Computed values

## wurtzite ZnTe
PBE results
remark: doubtful
static dielectric constant: 11.5
measured: ZnTe (F-43m): static permittivity = 10.1